chalcopyrite CuGaSe2 (I-42d), at 2 GPa by HSE06 -> calculated smallest direct gap 1.483 eV [measured: CuGaSe2 (chalcopyrite, I-42d) at ambient pressure: band gap = 1.64 eV (direct)]
Ga5InSe5S (Cm, monoclinic), under 1 GPa pressure by HSE06+D3(BJ) -> calculated smallest direct gap 1.764 eV
CdN6 (C2, monoclinic), under 15 GPa pressure by HSE06 -> calculated smallest direct gap 2.446 eV
Cd4ZnBeS6 (Cm, monoclinic) by evGW@r2SCAN -> calculated smallest direct gap 3.219 eV
MgAs2 (I4122, tetragonal), [110], [001] shear strain component = +1.8% by PBEsol -> calculated smallest direct gap 0.717 eV
In2AlSb3 (P3m1) by r2SCAN -> calculated smallest direct gap 0.529 eV
Zn2GeSiSbP3 (P1) by SCAN0 -> calculated smallest direct gap 2.335 eV
Al5GaP6 (P-4m2, tetragonal), under 3 GPa pressure by M08-SO -> calculated smallest direct gap 4.112 eV
Al3GaN2P2 (P3m1, trigonal) by HISS -> calculated smallest direct gap 0.544 eV
Cu2LuLaO2Se2 (P4mm, tetragonal), biaxial ε_∥ = -2%, (100) plane by HSE06 -> calculated smallest direct gap 2.099 eV
WO3 (P-421m, tetragonal), (001) plane strained biaxially by +1.5%, remaining dimensions unchanged by PBEsol -> calculated smallest direct gap 1.484 eV [measured: unstrained WO3 (P21/c): smallest direct gap = 3.5 eV (direct optical gap, photoelectrochemical)]
pyrite-type GeN2 (Pa-3), at 20 GPa by DD-r2SCANH -> calculated smallest direct gap 5.580 eV
B2PAs (I-42d), +1.6% biaxial strain in the (100) plane by HSE06 -> calculated smallest direct gap 2.077 eV
In2Ca2S5 (P-3m1, trigonal), biaxial ε_∥ = -1.6%, (0001) plane by HSE06+D3 -> calculated smallest direct gap 1.856 eV, energy relative to the unstrained cell 4.358 meV/atom, mean in-plane stress, positive in tension -1.710 GPa
Ga7PAs6 (R3m, rhombohedral) by HSE06 -> calculated smallest direct gap 1.514 eV
Cd2HgBeS4 (Pmm2) by HSE06 -> calculated smallest direct gap 1.917 eV
ZnP2 (Pna21, orthorhombic) by LDA -> calculated smallest direct gap 1.729 eV [measured: ZnP2 (P43212): smallest direct gap = 2.46 eV (at an unstated temperature)]
α-quartz SiO2 (P3221), +1.5% uniaxial strain along [0001] by LDA -> calculated smallest direct gap 6.100 eV [measured: unstrained SiO2 (P42/mnm): optical gap = 8.75 eV (single crystal, 290 K, optical absorption threshold)]
CaCd2ZnSe4 (R3m) by HISS -> calculated smallest direct gap 2.179 eV
Pb4SrSe5 (Immm, orthorhombic) by B3LYP -> calculated smallest direct gap 1.865 eV
TlCs4Cl5 (I4, tetragonal), -2.4% axial strain in the [100] direction by N12-SX -> calculated smallest direct gap 5.258 eV
half-Heusler CoTiSb, -3% axial strain in the [110] direction by sX-LDA -> calculated smallest direct gap 1.774 eV
Mo2ZnMgN4 (P-3m1, trigonal) by HSE06 -> calculated smallest direct gap 2.605 eV
ZrHfGeS6 (P3m1) by evGW0@r2SCAN -> calculated smallest direct gap 2.225 eV